Calculated properties

Pt2Co3Cu3 [C222]
functional: MACE-MPA-0 (machine-learned potential)
volume: 12.6 Å³ per atom

Li6NCl3 [P-3m1]
functional: DFT-HSE06
volume: 14.1 Å³ per atom

dicobalt boride [I4/mmm]
functional: DFT-HSE06
volume: 9.6 Å³ per atom
experimental value: Co2B (I4/mcm): volume = 8.85 Å³/atom (diffraction)

OsScGe [P-62m]
functional: DFT-PBEsol
volume: 15.8 Å³ per atom

Pt5PdCu6 [P2/m]
functional: DFT-PBEsol
volume: 13.2 Å³ per atom

NiCu6W [P4/mmm]
functional: EAM (force field)
volume: 12.0 Å³ per atom

InGaAl2B2Sb6 [C2]
functional: HISS
volume: 25.6 Å³ per atom

Bi3Sb5O14 [P1]
functional: DFT-r2SCAN
volume: 15.4 Å³ per atom

Zn3Mg2SSe4 [R3m]
functional: DFT-PBEsol
volume: 23.1 Å³ per atom

TiNi2Al5 [I4/mmm]
functional: PET-OMat-S (machine-learned potential)
volume: 13.9 Å³ per atom

Ga3NiRu2Zr3 [P-62m]
functional: DFT-PBEsol
volume: 16.1 Å³ per atom

RhTiCoSe4 [Cm]
functional: DFT-PBEsol
volume: 17.0 Å³ per atom

Cd6Zn6S9TeSe2 [P31m]
functional: DFT-r2SCAN
volume: 23.7 Å³ per atom

MgLaAg2 [P63/mmc]
functional: PET-OMat-S (machine-learned potential)
volume: 24.4 Å³ per atom

InAlN2 [P4/mmm]
functional: SevenNet-0 (machine-learned potential)
volume: 11.2 Å³ per atom

Sc2IrNi2Pt [C2/m]
functional: DFT-HSE06
volume: 15.1 Å³ per atom